First-principles data

[DFT-LDA] magnesium dichloride (Pmma, No. 51), isolated sheet, 2L: ionization energy = 7.87 eV
[HSE06 hybrid DFT] (100)-oriented GaAl₂As₃ surface (Imm2, No. 44), 8.0 Å thin film: electron affinity = 3.92 eV
[PBE+D3(BJ)] K₄Zn₃CdO₆ (P1, No. 1): formation energy = -1.37 eV/atom
[PET-OMat-S+D3(BJ) (machine-learned potential)] Bi2SSeTe (R3m): shear modulus (Hill average) = 18.27 GPa, Young's modulus (Hill average) = 46.63 GPa, elastic constant C11 = 72.55 GPa, elastic constant C12 = 23.09 GPa, elastic constant C13 = 23.54 GPa, elastic constant C33 = 40.06 GPa
[r2SCAN meta-GGA] InGaAlAs₃, (010) surface slab, ~10 Å thick ({100} of the parent tetragonal lattice), outermost As replaced by Sb: ionization energy = 4.66 eV
[r²SCAN+D3(BJ)] W₂Mo₃S₃Se₇ (Cm, No. 8): volume = 19.8 Å³/atom
[DFT (PBEsol)] GaAlN2 (P4/mmm), (110) surface, 4.1 Å film: mean distance to the nearest neighbour = 2.033 Å, distance between the film's outermost nuclei = 2.202 Å, shortest distance between two atoms = 1.994 Å
[DFT (PBE)] IrRh2Al3 (Cmmm), neutral C interstitial, 24-atom cell (remark: doubtful): density of states within about 0.4 eV of the Fermi level = 0.382 states/eV per atom
[DFT-LDA] (101̄0)-oriented h-BN-type magnesia surface, 18.1 Å thin film: electron affinity = 2.47 eV; vs observed: MgO (Fm-3m): electron affinity 1 eV
[r2SCAN meta-GGA] W₂MoS₅Se, neutral W-site vacancy (next to 5 S and 1 Se) in a sheet, 27-atom supercell (remark: doubtful): electron affinity = 5.58 eV
[B3LYP+D3(BJ)-ATM] Ta2O5 (Cmmm), N substituting for O (site 3 of 3), under +0.8% of biaxial strain in the (001) plane, 5% N (remark: doubtful): calculated widest gap near the Fermi level = 2.998 eV; vs observed: undoped Ta2O5 (Amm2): band gap 4.0 eV (powder, diffuse reflectance)
[DFT (PBE)] PdAu (P2/m), (001) surface, 4.6 Å film: density of states within about 0.2 eV of the Fermi level = 0.799 states/eV per atom
[LAK] ordered PbSi₁.₅Ge₂.₅ (Imm2, No. 44): volume = 26.2 Å³/atom
[DFT (PBE)] tetragonal sodium thiophosphate (P4̄2₁c, No. 114): mean electronic relative permittivity = 4.079, long-wavelength refractive index (mean over directions) = 2.019, birefringence (extraordinary less ordinary index) = -0.010
[PBE+D3(BJ)] (112̄0)-oriented ordered Mg₀.₂₅Zn₀.₇₅O surface (P3m1, No. 156), 4.9 Å thin film: electron affinity = 3.60 eV
[MS2] (110)-oriented CsLi₂Cl₃ surface (Cmcm, No. 63), 14.6 Å thin film: calculated smallest direct gap = 6.098 eV
[DFT (PBEsol)] (112̄0)-oriented CoNiCu surface (P3m1, No. 156), 6.2 Å thin film: mean distance to the nearest neighbour = 2.367 Å, distance between the film's outermost nuclei = 4.925 Å, shortest distance between two atoms = 2.294 Å
[MACE-MPA-0 (machine-learned potential)] (100)-oriented TaW surface (C2/m, No. 12), 6.4 Å thin film: surface energy = 3.42 J/m2
[HSE06 hybrid DFT] Sb₆Se₂Te₇ (C2/m, No. 12), isolated sheet, 2L: calculated smallest direct gap = 0.753 eV
[DFT (PBE)] In₄Ga₄Se₃STe₄, isolated sheet: calculated band gap = 1.52 eV
[PBE+D3(BJ)] ordered W₀.₅Mo₀.₅S₂ (C2/m, No. 12), isolated sheet, 4L: calculated smallest direct gap = 1.530 eV; vs observed: bulk W0.5Mo0.5S2 (alloy, P63/mmc): smallest direct gap 1.85 eV (photoluminescence)
[revPBE+D3(BJ)] (112̄0)-oriented ordered InP₀.₅Sb₀.₅ surface (P3m1, No. 156), 6.7 Å thin film: electron affinity = 3.99 eV
[HSE06@PBE] 3R-MoSSe (R3m, No. 160), isolated sheet, layer count 1: calculated band gap = 2.26 eV; vs observed: MoSSe (Janus 1H monolayer, P3m1): optical gap 1.75 eV (monolayer, 77 K, photoluminescence)
[PW91] FeCoNi2 (Pmmm), (110) surface, 4.0 Å film: work function = 4.87 eV
[PBE+D3(BJ)] VBrCl (Cm, No. 8), neutral Br-site vacancy, 36-atom supercell: calculated widest gap near the Fermi level = 0.671 eV, calculated gap between filled and empty levels = 0.353 eV
[DFT-LDA] HfSn, (112̄0) surface slab, thickness ~8 Å, Be replacing the outermost Hf atoms: density of states within about 0.2 eV of the Fermi level = 0.717 states/eV per atom
[DFT (PBEsol)] Sn₂Ge₂HfSi₃O₁₆ (Pmm2, No. 25): mean distance from Hf to its 6 nearest neighbours = 2.027 Å
[DFT-LDA] TaNbO5 (Pmn21), (100) surface, 7.6 Å film: electron affinity = 4.42 eV
[DFT (PBE)] (112̄0)-oriented Ga₂Al₃P₂As₃ surface (R3m, No. 160), 4.0 Å thin film: electron affinity = 3.82 eV
[PET-OMat-S (machine-learned potential)] (010)-oriented Hf₄CN surface (Cmmm, No. 65), 3.8 Å thin film: surface energy = 1.91 J/m2
[revPBE] delafossite copper indium oxide: calculated widest gap near the Fermi level = 0.295 eV, calculated gap between filled and empty levels = 0.295 eV
[DFT (PBE)] Sn₂GeSb₆Te₁₂, isolated sheet: mean distance to the nearest neighbour = 3.044 Å, height between the outermost atoms = 11.07 Å, lattice constant a = 7.540 Å, mean distance from Ge to its 6 nearest neighbours = 3.056 Å, mean distance from Sn to its 6 nearest neighbours = 3.154 Å